According to r²SCAN, Ir2Mo5Ti [P-4m2] (uniaxially strained by +4.5% along [100]) has a lattice constant c of 4.897 Å, a density of 12.03 g/cm³, a mean distance to the nearest neighbour of 2.548 Å, a shortest distance from Mo to its first shell of neighbours of 2.434 Å, a longest distance from Mo to its first shell of neighbours of 3.141 Å and a mean transverse strain of -1.004 %. At the HSE level, B19 WIr [Pmma] (+1.2% uniaxial strain along [001]) shows a volume of 14.8 Å³/atom. Measurements on unstrained WIr (Pmma) find a volume of 14.78 Å³/atom (diffraction). According to HSE06+D3, elemental chlorine [Pbca] (at 4 GPa) has a lattice constant a of 6.766 Å, a lattice constant b of 6.660 Å, a lattice constant c of 8.202 Å, a density of 2.548 g/cm³, a mean distance to the nearest neighbour of 1.964 Å and a shortest distance from Cl to its first shell of neighbours of 1.964 Å. In experiments on Cl2 (solid, Cmce) at ambient pressure, the density is 2.03 g/cm³ (solid state). At the r²SCAN level, PdPtSi2 [Pmc2_1] shows a lattice constant a of 3.543 Å, a lattice constant b of 6.047 Å, a lattice constant c of 5.584 Å, a density of 9.930 g/cm³ and a mean distance to the nearest neighbour of 2.428 Å. According to optPBE-vdW, OsBi6O12 [R-3] has a volume of 15.5 Å³/atom. According to DFT-LDA, F6HfTa [Fm-3m] (at the lattice parameters of HfVF6) (remark: doubtful: a missing or small moment may come from starting with too little spin, or none) has a density of states within about 0.2 eV of the Fermi level of 0.954 states/eV per atom. At the r²SCAN level, Au2CuSn [Fm-3m] (at 4 GPa) shows a lattice constant a of 6.496 Å, a density of 13.96 g/cm³, a mean distance to the nearest neighbour of 2.813 Å and a mean distance from the Au site to its 8 nearest neighbours of 2.813 Å. According to GGA-PBEsol, Zn2SSe [R3m] (at 4.5 GPa) has a hole mass (harmonic mean over directions) of 0.289 m_e. According to r²SCAN, Ag4Al2La [I4/mmm] (at the lattice parameters of LaPd4Al2) has a mean distance to the nearest neighbour of 2.696 Å and a mean distance from the Ag site to its 9 nearest neighbours of 2.779 Å. At the v2-sregTM level, thortveitite-type zinc pyrovanadate shows a computed band gap of 2.51 eV. At the PET-OMat-S (machine-learned potential) level, GeSSe9Ti4 [Cm] (remark: doubtful: it includes the strain energy of another functional's geometry) shows a formation energy of -0.91 eV/atom. At the r²SCAN level, MoTi3 [Immm] shows a formation energy of -0.06 eV/atom.